First-principles data

r2SCAN meta-GGA gives Ga6RhNiBa2 (space group No. 166) a mean atomic volume of 21 A^3/atom. r2SCAN meta-GGA predicts that Cu3Pd4Ge2 (space group No. 12) has a mean atomic volume of 14 A^3/atom. r2SCAN meta-GGA gives InCu4Hf (space group No. 216) a mean atomic volume of 14 A^3/atom. r2SCAN meta-GGA gives Sc4Ag3Au (space group P4/mmm) a mean atomic volume of 20 A^3/atom. r2SCAN meta-GGA gives AlIr2YLa (space group No. 44) a mean atomic volume of 21 A^3/atom. r2SCAN meta-GGA predicts that K3Bi(PO4)2 (space group P21/m) has a mean atomic volume of 14 A^3/atom. r2SCAN+U+rVV10 predicts that In3MnNa3Br8 (space group No. 166) has a mean atomic volume of 31 A^3/atom. r2SCAN+rVV10 gives C6H13NO2 (space group No. 1) a mean atomic volume of 8 A^3/atom. As measured, it has a volume of 8.20 Å³/atom (150 K, diffraction). r2SCAN meta-GGA gives Al16Fe3Y4 (space group No. 123) a mean atomic volume of 18 A^3/atom. r2SCAN meta-GGA predicts that Ba2Ir3CuSb4 (space group P-4m2) has a mean atomic volume of 23 A^3/atom. r2SCAN meta-GGA predicts that Cs2Ge4O9 (space group No. 176) has a mean atomic volume of 15 A^3/atom. r2SCAN meta-GGA gives ZnPt8Fe2 (space group No. 12) a mean atomic volume of 15 A^3/atom. r2SCAN meta-GGA gives Cr4HgCuS8 (space group No. 216) a mean atomic volume of 18 A^3/atom. r2SCAN meta-GGA gives Pt2MgCa2 (space group No. 15) a mean atomic volume of 22 A^3/atom. r2SCAN meta-GGA predicts that Pd8TiSb2 (space group No. 12) has a mean atomic volume of 16 A^3/atom. r2SCAN meta-GGA gives Nb2V3Mn (space group P63/mmc) a mean atomic volume of 15 A^3/atom. r2SCAN meta-GGA predicts that BaMg3Zn2 (space group C2/m) has a mean atomic volume of 26 A^3/atom. r2SCAN meta-GGA predicts that HfTi2Sn (space group Cmcm) has a mean atomic volume of 19 A^3/atom. r2SCAN meta-GGA predicts that Al5Sr4Si6 (space group No. 36) has a mean atomic volume of 23 A^3/atom. r2SCAN+rVV10 gives NbNaCs2I6 (space group No. 225) a mean atomic volume of 41 A^3/atom. r2SCAN meta-GGA predicts that PtMg3Y3Ge2 (space group No. 189) has a mean atomic volume of 22 A^3/atom. r2SCAN+rVV10 predicts that Ta4NiTe4 (space group No. 55) has a mean atomic volume of 26 A^3/atom. r2SCAN+U gives MoCdTl2F6 (space group No. 225) a mean atomic volume of 17 A^3/atom. r2SCAN+rVV10 gives Ga2BiKI6 (space group No. 146) a mean atomic volume of 42 A^3/atom.